Crystal & Symmetry & Case & Theory & Result & expt. \\
\hline
V7Ni & I4/mmm & - & WC & R(589 nm) 62.48 %; n(589 nm) 2.639; k at 589 nm 3.859; n(193 nm) 0.790; k at 193 nm 2.122 & - \\
SrO (strontium oxide) & Pm-3m, no. 221 & at 15 GPa & HSE06 & calculated E$_{g}$ 4.28 eV & SrO (NaCl type, Fm-3m) at ambient pressure: band gap 6.0 eV (approximate) \\
C$_{20}$H$_{18}$ & C2, no. 5 & at 3 GPa & r2SCAN+D3(BJ) & a 11.35 angstrom; length of lattice vector b 3.881 angstrom; c-axis lattice parameter 13.64 angstrom; density ρ 1.517 g/cc; ⟨d$_{NN}$⟩ 1.114 angstrom; min. C–1NN distance 1.080 angstrom & C20H18 (C2): a = 12.057, b = 4.742, c = 13.08 Å (single crystal, 130 K, single-crystal X-ray diffraction, on the paper's own axes) \\
BaMgAg$_{2}$Al & F222, no. 22 & F222 order & PBEsol & formation energy from the elements -0.22 eV atom⁻¹ & - \\